Computed values

Compound  Symmetry  Method  Remark  Result  experiment
UPbBa2O6  P21/c, monoclinic  DFT (r2SCAN)  -  net magnetic moment μ 0.00 Bohr magnetons per atom  -
4H-SiC:Ga ([Ga] = 10^17 cm⁻³, growth temperature 1200 °C, anion share 1)  -  VASP (PBEsol with hybrid band edges)  in holes, at the solubility limit  log10 of the doping limit per cubic centimeter 14.51  -
Si: silicon with 1 N and 2 S added, and 4 Si removed, in charge state +1, structure 53c957  -  Ours   (PBEsol)  -  E − E_start -0.25 eV  -
Rh2ThB2C(101) slab  I4/mmm, tetragonal  DFT (r2SCAN)  -  specific surface energy 2.18 J m-2  -
NbP (niobium monophosphide)  I41md, tetragonal  DFT (r2SCAN)  -  net magnetic moment μ 0.00 Bohr magnetons per atom  -
sodium-doped SnSe with a dopant concentration of 10^17.5 cm⁻³, grown at 480 °C and anion share 1  -  Ours   (r2SCAN)  -  decimal logarithm of the hole number density per cubic centimetre 19.96; acceptor level E_A 0.00104 eV; compensating charge density (log10 of the value in cm⁻³) 13.29; dopant supersaturation -0.525 eV  -
HgGa2S4  I-42m  HSE06+D3  -  atomic volume 21.6 Å³ per atom  HgGa2S4 (I-4): volume = 22.21 Å³/atom (diffraction)
AlMg3  Fm-3m, cubic  DFT (PBEsol)  -  atomic volume 20.5 Å³ per atom  -